Calculated properties

Crystal  Space group  Case  Functional  Remark  Cell volume per atom [Å³/atom]  measured
AuCuZn$_2$  Pmmn, orthorhombic  (001) plane strained biaxially by -1.6%  DFT-HSE06  -  14.3  unstrained AuCuZn2 (Fm-3m): volume = 14.26 Å³/atom (diffraction)
O$_5$W$_2$  C2/c, monoclinic  (001) plane strained biaxially by -1%  DFT-PBEsol  -  11.6  -
HgTe  F-43m  -  r²SCAN+D3(BJ)  -  34.9  volume = 33.70 Å³/atom (diffraction)
MgO$_3$Si post-perovskite  -  pressure: 3 GPa  DFT-HSE06  -  8.0  MgO3Si (Pbca) at ambient pressure: volume = 10.41 Å³/atom (diffraction)
Fe$_8$Nb$_3$Ta  R3m, rhombohedral  ISPIN = 1  DFT-PBEsol  -  12.3  -
GeMnTa  P$\bar{6}$2m, hexagonal  -  PET-OMat-S (machine-learned potential)  -  14.6  -
Bi$_2$Se$_7$Sr$_2$  Imma, orthorhombic  -  DFT-r2SCAN  -  30.8  -
N$_3$Na  R$\bar{3}$m, rhombohedral  -  DFT (LDA)  -  13.2  -
O$_4$TiV  Pmc2$_1$, orthorhombic  (001) plane strained biaxially by -0.75%  SevenNet-0 (machine-learned potential)  -  16.8  -
Ge$_4$Ir  P3$_1$21, trigonal  under uniaxial strain of +2% in the [11$\bar{2}$0] direction  DFT-PBEsol  -  17.4  -
MnMo$_3$V$_4$  P4/mmm, tetragonal  P4/mmm configuration, 50% heteroatomic pairs  PET-OMat-S (machine-learned potential)  -  13.9  -
LaMg$_2$O$_6$Ta  C2/m, monoclinic  -  DFT-HSE06  -  13.4  -
stannite CdCu$_2$S$_4$Sn  -  -  DFT-HSE06  -  21.5  -
TlSe-type GaInSe$_2$  -  -  PET-MAD-S 1.6 (machine-learned potential)  -  26.2  -
IrMnMoTa  F$\bar{4}$3m, cubic  -  MS-B86bl  doubtful  15.1  -
Fe$_{11}$Si$_5$  Pm$\bar{3}$m, cubic  -  DFT-r2SCAN  -  10.6  -
NiTa$_2$W$_3$  C2, monoclinic  pressure: 8 GPa  DFT-r2SCAN  -  15.6  -
Al$_2$N$_4$SnZn  Pm, monoclinic  -  DFT-PBEsol  -  11.9  -
GeNi  P6$_3$/mmc, hexagonal  -  DFT-r2SCAN  -  13.7  GeNi (Pnma): volume = 13.40 Å³/atom (diffraction)
Nb$_5$Se$_4$  I4/m, tetragonal  under uniaxial strain of +1.5% in the [100] direction  PET-OMAD-S (machine-learned potential)  -  18.4  -
Co$_2$Fe$_5$Pt  R3m, rhombohedral  (0001) plane strained biaxially by +4.5%  DFT-HSE06  -  13.6  -
AlInP$_2$  P3m1, trigonal  -  DFT-r2SCAN  -  23.0  -
Cu$_2$PdSc$_2$  I4/mmm, tetragonal  -  HISS  -  16.4  -
Al4SiO8  C2/m  -3.6% biaxial strain in the (001) plane  DFT-HSE06  -  9.0  -